At the HSE06 level, HfFe$_{5}$ intermetallic [F-43m, #216] shows a calculated band gap of 0.00 eV.

According to PET-MAD-S 1.6 (machine-learned potential), Mg$_{3}$BN$_{3}$ [P4/mmm, #123] (at 12 GPa) has a mean atomic volume of 9.8 A^3/atom. In experiments on Mg3BN3 (P63/mmc) at ambient pressure, the volume is 12.46 Å³/atom (diffraction).

According to TPSS, B$_{5}$N$_{2}$P$_{2}$As [I-4m2, #119] has a calculated band gap of 0.21 eV.

According to GFN1-xTB (tight binding), the beryllium copper bromide BeCu$_{2}$Br$_{4}$ [I-42m, #121] has a Debye temperature (elastic) of 175.9 K.

According to LDA, AlAg$_{2}$ intermetallic [I4/mmm, #139] has a near-Fermi-level density of states (DOS, window half-width ≈ 0.2 eV) of 0.242 states/eV per atom and an average Fermi velocity of 11.54 10⁵ m/s.

According to SG4, Ba$_{2}$Ca$_{4}$Sr$_{3}$Mg$_{3}$ intermetallic [C2/m, #12] has a near-Fermi-level density of states (DOS, window half-width ≈ 0.4 eV) of 1.119 states/eV per atom and an enthalpy of mixing ΔH$_{mix}$ from the P4/mmm end members Ba$_{2}$SrMg and Ca$_{2}$SrMg of 5.648 meV atom⁻¹.

According to SevenNet-0 (machine-learned potential), Ca2AuCuP2 [P-6m2] has an enthalpy of formation of -0.88 eV atom⁻¹.

According to r2SCAN, TaCu [P4/mmm] has a mean atomic volume of 14.8 A^3/atom.

According to PET-OMat-S (machine-learned potential), the tantalum niobium gallium boride TaNbGaB [Cm, #8] has a mean atomic volume of 15.3 A^3/atom.

At the AFQMC level, CuAu-ordered CuInS$_{2}$ shows a cohesive energy of 3.722 eV atom⁻¹.

At the MACE-MPA-0 (machine-learned potential) level, GaAlB$_{2}$P$_{4}$ [Pm, #6] (-2.4% biaxial strain in the (100) plane) shows a softest optical mode frequency at q = 0 (negative if unstable) of 63.62 cm⁻¹.

At the PBEsol level, the potassium copper phosphide KCu$_{4}$P$_{3}$ [R-3m, #166] shows an elastic tensor component C$_{33}$ of 114.6 GPa, an elastic tensor component C$_{44}$ of 29.07 GPa, a Voigt-Reuss-Hill Poisson ratio ν$_{VRH}$ of 0.315, a v$_{L}$ (polycrystal) of 4.803 km/s, a v$_{t}$ (polycrystal) of 2.494 km/s and a Debye temperature (elastic) of 324.0 K.

According to r2SCAN, the strontium zirconium fluoride SrZrF$_{6}$ [Fm-3m, #225] has a Hill shear modulus of 18.76 GPa, a VRH Young's modulus of 50.16 GPa and a Voigt-Reuss-Hill Poisson ratio ν$_{VRH}$ of 0.337.

At the LDA level, lonsdaleite (C) [P6$_{3}$/mmc, #194] (started as lonsdaleite) shows a mean atomic volume of 5.5 A^3/atom. As measured, it has a volume of 5.66 Å³/atom (diffraction).

At the PBEsol level, Zr$_{3}$AgZn$_{2}$ intermetallic [P4/mmm, #123] (-0.8% biaxial strain in the (001) plane) shows a softest optical mode frequency at q = 0 (negative if unstable) of 75.48 cm⁻¹.

According to LDA, YMn2Pb2 [I4/mmm] (remark: not the ground state) has a near-Fermi-level density of states (DOS, window half-width ≈ 0.2 eV) of 0.609 states/eV per atom, a degree of spin polarisation around E$_{F}$ of -28.51 % and a largest local spin magnetic moment μ$_{spin}$ of 2.304 μB.